| Compound | Space group | Case | Theory | Result | observed |
|---|---|---|---|---|---|
| ordered Ge0.125Si0.875 | Pm | - | PET-OMAD-S (machine-learned potential) | shear modulus (VRH average) 48.04 GPa; Young's modulus (Voigt–Reuss–Hill average) 120.9 GPa; VRH Poisson's ratio 0.258; empirical Vickers hardness estimate 7.254 GPa; polycrystalline longitudinal sound velocity 7.319 km s⁻¹; speed of sound (shear waves, polycrystal) 4.179 km s⁻¹ | - |
| ordered InAl0.5Ga0.5Se3 | P-6m2 | - | LDA | computed bandgap energy 0.00 eV | - |
| In2GeSiO7 | Cm | - | GLLB-SC | CBM effective mass 0.36 m₀ | - |
| nickel monosilicide | Pmmn | under uniaxial strain of -4.5% in the [001] direction | WC | computed bandgap energy 0.00 eV | unstrained NiSi (Pnma): band gap 0 eV (a metal, no gap) |